Computed values

We ran PBEsol on TaWRu3Co3 (#99) (under biaxial strain of -1.5% in the (001) plane) and found that its volume is 12.6 Å³ per atom.
In the lab, BAs (F-43m) shows a volume of 13.63 Å³/atom (diffraction). We ran GFN1-xTB (tight binding) on BAs (P-6m2) and found that its volume is 17.3 Å³ per atom.
When SnGe2SiO8 (C2) is calculated with PBEsol, the volume is 15.3 Å³ per atom.
We ran PET-OMAD-S (machine-learned potential) on cubic tricesium antimonide (0.5 GPa) and found that its volume is 44.2 Å³ per atom.
Experiment gives unstrained SiO2 (P6222) a volume of 13.23 Å³/atom (diffraction). When beta-quartz silicon(IV) oxide (under biaxial strain of +0.75% in the (10-10) plane) is calculated with Tersoff (force field), the volume is 14.4 Å³ per atom.
We ran SevenNet-l3i5 (machine-learned potential) on Ag2AlGaSe4 (#40) and found that its volume is 25.9 Å³ per atom.
We ran PET-OMat-S (machine-learned potential) on ZrNiSi2 (P4mm) and found that its volume is 15.2 Å³ per atom.
When HfNbCN (#123) is calculated with rev-vdW-DF2, the volume is 11.3 Å³ per atom.
When ordered Li0.5Na0.5Cl (#166) (9 GPa) is calculated with PBE, the volume is 16.3 Å³ per atom.
When Sr4MgZr3O10 (#119) is calculated with PBEsol, the volume is 16.9 Å³ per atom.
We ran PBE+D3(BJ) on PbSiBr6 (#5) and found that its volume is 32.7 Å³ per atom.
We ran PBE on Be2NiMgAl2 (#6) (12 GPa) and found that its volume is 12.1 Å³ per atom.
We ran r2SCAN on lutetium orthoniobate (LuNbO4) (#115) and found that its volume is 11.2 Å³ per atom.
We ran PBE+D3(BJ) on In2GaNAs2 (#156) and found that its volume is 22.5 Å³ per atom.
When NiGe (Pnma) is measured, the volume is 13.40 Å³/atom (diffraction). When NiGe (Pm-3m) is calculated with LAK, the volume is 13.2 Å³ per atom.
We ran r2SCAN on TiPtSi (#216) and found that its volume is 16.9 Å³ per atom.
When ordered Mg0.5Zn0.5Te (#156) (under biaxial strain of +1.6% in the (0001) plane) is calculated with PBEsol, the volume is 31.3 Å³ per atom.
As measured, ZnS (P63mc) has a volume of 19.81 Å³/atom (diffraction). When zinc(II) sulfide (ZnS) (#194) is calculated with CHGNet 0.3.0 (machine-learned potential), the volume is 16.8 Å³ per atom.
When ordered Zr0.5Ti0.5Si (#65) is calculated with PBE, the volume is 16.4 Å³ per atom.
We ran PET-OMat-S (machine-learned potential) on ordered GeSe0.5Te0.5 (#166) and found that its volume is 24.9 Å³ per atom.
We ran PET-MAD-S 1.6 (machine-learned potential) on Hf2N (P42/mnm) (+1.5% biaxial strain in the (001) plane) and found that its volume is 15.6 Å³ per atom.
In the lab, unstrained PbTiO3 (P4mm) shows a volume of 12.68 Å³/atom (298 K, diffraction). When lead titanium oxide (PbTiO3) (#38) (under biaxial strain of +1.5% in the (001) plane) is calculated with SevenNet-l3i5 (machine-learned potential), the volume is 13.4 Å³ per atom.
In experiments on BaHgO2 (P6322), the volume is 20.59 Å³/atom (diffraction). When BaHgO2 (R-3m) is calculated with LDA, the volume is 21.9 Å³ per atom.
When InGaSeTe (#69) is calculated with PBE, the volume is 29.2 Å³ per atom.